Simulation summary

| compound | symmetry | experiment | functional | average volume per atom [Å^3/atom] |
|---|---|---|---|---|
| HfTa3Si2 | Fmm2 | - | r2SCAN | 16.5 |
| As$_{4}$Fe$_{3}$Ni | Pm | - | r2SCAN | 14.0 |
| dinickel boride | C2/m | Ni2B (I4/mcm): volume 8.82 Å³/atom (diffraction) | r2SCAN | 8.7 |
| Ca$_{3}$Sr$_{4}$ | Immm | - | r2SCAN | 50.0 |
| Gd$_{3}$InN | Pm$\bar{3}$m | volume 23.00 Å³/atom (diffraction) | r2SCAN | 23.2 |
| BaNpO$_{6}$Tc | P312 | - | r2SCAN | 16.4 |
| C$_{24}$H$_{8}$O$_{6}$ | P2$_{1}$/c | - | r²SCAN+rVV10 | 9.6 |
| La5Y | P4/mmm | - | r2SCAN | 37.7 |